When Lu2CoGa8 in P4/mmm is calculated with PET-OMat-S (machine-learned potential), the atomic volume is 17.7 A^3/atom.
When ordered GaTe$_{0.5}$Se$_{0.25}$S$_{0.25}$ in P3m1 ((0001) biaxial strain, ε = +2.4%) is calculated with PBEsol+D3(BJ), the atomic volume is 25.6 A^3/atom.
When Sc$_4$O$_3$S$_3$ in P2/m is calculated with r2SCAN+D3(BJ), the atomic volume is 15.5 A^3/atom.
We ran PET-OMAD-S (machine-learned potential) on Ag$_2$W$_3$O$_9$ in P$\bar{3}$m1 and found that its atomic volume is 12.4 A^3/atom.
When SiC in Amm2 ((001) biaxial strain, ε = +2%) is calculated with Tersoff (force field), the atomic volume is 11.1 A^3/atom. Experimentally, unstrained SiC (24-layer polytype, R3m) has a volume of 10.37 Å³/atom (diffraction).
When TaNb$_5$C$_6$ in Pmm2 is calculated with PBEsol, the atomic volume is 11.3 A^3/atom.
We ran PBE on TiWAl in P$\bar{6}$m2 and found that its atomic volume is 16.0 A^3/atom.
We ran PET-OMat-S (machine-learned potential) on HfSi$_2$N$_4$ in Pm (-3% uniaxial deformation along [010]) and found that its atomic volume is 12.1 A^3/atom.
We ran revPBE on cubic perovskite BaZrO$_3$ and found that its atomic volume is 15.4 A^3/atom. In experiments on BaZrO3 (Pm-3m), the volume is 14.73 Å³/atom (diffraction).
When TaVN$_2$ in P4/mmm is calculated with PET-OMAD-S (machine-learned potential), the atomic volume is 9.6 A^3/atom.
When W$_6$PtPd in P4/mmm is calculated with SevenNet-0 (machine-learned potential), the atomic volume is 15.9 A^3/atom.
We ran SevenNet-l3i5 (machine-learned potential) on Fe$_5$Co$_2$MnPtNi in Pm and found that its atomic volume is 11.6 A^3/atom.
When tetragonal Sr$_3$Ru$_2$O$_7$ (+1% uniaxial deformation along [100]) is calculated with PBE, the atomic volume is 13.5 A^3/atom. As measured, unstrained Sr3Ru2O7 (I4/mmm) has a volume of 12.96 Å³/atom (diffraction).
We ran PBE on CaYGaO$_4$ in I4mm and found that its atomic volume is 12.3 A^3/atom.
We ran PBE+U on NaMn2Si3O9 in P-1 and found that its atomic volume is 11.8 A^3/atom.
When SiGe in P63mc is calculated with PET-OMat-S (machine-learned potential), the atomic volume is 22.0 A^3/atom.